Simulation summary

Calculations on CuNi₅Sb₂ [R3̄m, no. 166] with BLYP yield a calculated electronic band gap of 0.00 eV.
With DFT-PBEsol, we obtain for Ag₂Ba [P6/mmm, no. 191] a volume per atom of 28.2 A^3/atom. Experiment gives Ag2Ba (Imma) a volume of 27.99 Å³/atom (293 K, diffraction).
Calculations on ordered NaSr₀.₅Ca₀.₅Sb [P4̄m2, no. 115] ((4+4) SL) with DFT-PBEsol (remark: doubtful) yield an electron effective mass of 0.62 m0.
Calculations on AlPtCoTi [Pmma, no. 51] with DFT-PBEsol yield a volume per atom of 13.6 A^3/atom.